Task: estimate the CHGNet 0.3.0 (machine-learned potential) result for BAl2P2As (Imm2).
Answer: volume 18 Å³/atom

Task: estimate the MACE-MPA-0 (machine-learned potential) result for yttrium scandium indium nitride (YScIn2N4) (R-3m).
Answer: volume 13 Å³/atom

Task: estimate the PBEsol result for In2Sb2Se3Te3 (Imm2).
Answer: volume 27 Å³/atom

Measurements on VO2 (P42/mnm) find a volume of 9.77 Å³/atom (diffraction).
Q: What does PET-OMat-S (machine-learned potential) give for rutile VO2 (P4_2/mnm) (remark: doubtful: it relaxed to a cell whose proportions differ from the given one's by over 8%)?
A: The volume is 10 Å³/atom.

Task: estimate the PBE result for yttrium scandium indium nitride (YScInN3) (Imm2).
Answer: volume 13 Å³/atom

Q: What does PBEsol give for Cd2AsCl (P3m1)?
A: The volume is 29 Å³/atom.

Q: What does r2SCAN give for CsPbBrCl2 (P4/mmm)?
A: The volume is 38 Å³/atom.

As measured, HgS (F-43m) has a volume of 25.05 Å³/atom (diffraction).
Q: What does PET-OMat-S (machine-learned potential) give for wurtzite HgS (P6_3mc)?
A: The volume is 27 Å³/atom.